DFT results

crystal & space group & expt. & method & remark & index of refraction (n) & birefringence \\
\hline
CaNb2O6 & Pbcn & refractive index 2.07 (fersmite, at 589 nm, least principal value, natural mineral, about 6 wt% rare-earth oxides and 2 wt% TiO2) & PBE & of the electrons alone, at long wavelengths & 2.15 & 0.150 \\
Be$_3$Al$_2$Si$_6$O$_{18}$ beryl & - & refractive index 1.59 (beryl, single crystal, at 589 nm, red gem), size of the birefringence 0.003 (at 589 nm, optically negative, refractometer) & HSEsol & of the electrons alone, at long wavelengths & 1.55 & 0.00202 \\